DFT results

As measured, Cs4Ge(P2Se6)2 (Pca21) has a = 14.327, b = 7.62, c = 24.63 Å (293 K, diffraction, on the paper's own axes). We ran DFT-LDA on Cs4Ge(P2Se6)2 [Pca21] and found that its a-axis lattice constant is 14.087 angstrom, its unit-cell parameter b is 7.242 angstrom and its c-axis lattice parameter is 23.971 angstrom.

Experiment gives AgInTe2 (I-42d) a = 6.42, c = 12.59 Å (chalcopyrite, 298 K). We ran r2SCAN meta-GGA on AgInTe2 [I-42d] and found that its a-axis lattice constant is 6.526 angstrom and its c-axis lattice parameter is 12.842 angstrom.

As measured, SiB6 (Pm-3m) has a = 4.13 Å (diffraction). When cubic SiB6 is calculated with AM05, the a-axis lattice constant is 4.110 angstrom.

In the lab, SrIn2O4 (Pnma) shows a = 9.809, b = 3.265, c = 11.449 Å (diffraction, on the paper's own axes). We ran AM05 on CaFe2O4-type SrIn2O4 and found that its a-axis lattice constant is 9.833 angstrom, its unit-cell parameter b is 3.277 angstrom and its c-axis lattice parameter is 11.524 angstrom.

When Cs3Nb2AsSe11 [Cc] is calculated with revPBE+D3, the a-axis lattice constant is 15.069 angstrom, the unit-cell parameter b is 13.740 angstrom, the c-axis lattice parameter is 10.086 angstrom and the angle between the a and c axes is 97.63 °.

In the lab, Na5Al3F14 (P4/mnc) shows a = 7.02, c = 10.38 Å (K7_5). When Na5Al3F14 [P4/mnc] is calculated with r2SCANh, the a-axis lattice constant is 6.938 angstrom and the c-axis lattice parameter is 10.351 angstrom.

In experiments on ScIr (Pm-3m), a = 3.206 Å (diffraction). When B2 ScIr [Pm-3m] is calculated with SCAN, the a-axis lattice constant is 3.196 angstrom.

Experiment gives Mo3Al (Pm-3n) a = 4.95 Å (A15). When Cr3Si-type Mo3Al is calculated with PBE+D3, the a-axis lattice constant is 4.915 angstrom.

In the lab, TiAu2 (I4/mmm) shows a = 3.419 Å. We ran RPBE on TiAu2 [I4/mmm] and found that its a-axis lattice constant is 3.490 angstrom and its c-axis lattice parameter is 8.696 angstrom.

Experimentally, ZrCo (Pm-3m) has a = 3.194 Å (diffraction). When CsCl-type ZrCo is calculated with HSE06 hybrid DFT, the a-axis lattice constant is 3.242 angstrom.

Experimentally, NaBH4 (P42/nmc) has a = 4.332 Å (low-temperature tetragonal, below 190 K, X-ray diffraction). We ran HSEsol on beta-NaBH4 [P42/nmc] and found that its a-axis lattice constant is 4.267 angstrom and its c-axis lattice parameter is 5.781 angstrom.

In the lab, YTaO4 (P2/c) shows a = 5.108 Å (powder XRD, on the paper's own axes). We ran BEEF-vdW on M'-YTaO4 and found that its a-axis lattice constant is 5.152 angstrom, its unit-cell parameter b is 5.562 angstrom, its c-axis lattice parameter is 5.347 angstrom and its angle between the a and c axes is 96.18 °.